First-principles data

We ran MACE-MPA-0 (machine-learned potential) on Mn_W in WThB4 in Cmmm, orthorhombic (1 of 4 replaced) and found that its substitution energy is -0.33 eV.
We ran AM05 on quartz (SiO2) in P3121, trigonal and found that its calculated minimum direct band gap is 6.032 eV. Experimentally, SiO2 (P42/mnm) has an optical gap of 8.75 eV (single crystal, 290 K, optical absorption threshold).
We ran WC on a (1 1 0)-oriented surface of rock-salt PbTe in Fm-3m, cubic (film 9.3 angstroms in thickness) and found that its ionization potential is 4.84 eV. When PbTe (Fm-3m) is measured, the ionisation energy is 5 eV (photoemission threshold).
When a (11-20)-oriented surface of SrBaNF in R3m, rhombohedral (film 3.8 angstroms in thickness) is calculated with PBE+D4, the ionization potential is 1.98 eV.
We ran DFT (r2SCAN) on Pb2SO in Pmc21, orthorhombic (remark: doubtful: it includes the strain energy of another functional's geometry) and found that its E_form is -0.79 eV per atom.
We ran PBEsol+D3(BJ) on BiSrSbO6 in P312, trigonal and found that its elastic-constant Debye temperature TD is 335.8 K.
When Y_Mg (site 2 of 3) in ordered Mg0.375Zn0.625O in Pm, monoclinic (1 of 6 replaced) is calculated with DFT-PBEsol, the substitution energy is -0.71 eV.
When ordered LiI0.5Cl0.5 in P4/mmm, tetragonal is calculated with DFT-PBEsol, the mean atomic volume is 21.6 Å³/atom.
When a (1 1 0)-oriented surface of zinc-blende BAs (film 10.2 angstroms in thickness) is calculated with DFT-PBE, the ionization potential is 5.15 eV.
We ran SevenNet-0+D3(BJ) (machine-learned potential) on Sr2CaGa3Ge3H3 in R3 and found that its mean atomic volume is 18.1 Å³/atom.
We ran PBE0@PBE on a (0 0 1)-oriented surface of beta-TaNO (film 10.3 angstroms in thickness) and found that its calculated E_gap is 3.81 eV. In the lab, bulk TaNO (P21/c) shows a band gap of 2.5 eV.
We ran DFT-PBEsol on Ni2Si in Pnma and found that its mean atomic volume is 10.6 Å³/atom. In experiments on Ni2Si (Pnma), the volume is 10.92 Å³/atom (diffraction).
When the (100) surface of CrFe4 in C2/m (17.2 Å film) is calculated with DFT-PBEsol, the mean nearest-neighbour distance is 2.377 angstrom, the distance between the top and bottom atomic planes of the slab is 15.82 angstrom and the smallest interatomic separation is 2.279 angstrom.
When V_Se× (site 1 of 3) in Cd8S4Se3Te in Pm, monoclinic (cell size N_atoms = 32) is calculated with DFT-PBE, the mean outward displacement of first-shell atoms from the defect site is -0.265 angstrom and the maximum host-atom displacement Δr_max is 0.826 angstrom.
We ran DFT (r2SCAN) on Sb substituting for Si in CrB-type CaSi in Cmcm (1 in 16) and found that its density of states within about 0.4 eV of the Fermi energy is 0.386 states/eV per atom.
When P_S in β-GaS in P63/mmc, hexagonal (1 of 16 replaced) is calculated with rev-vdW-DF2, the substitution energy is 1.91 eV.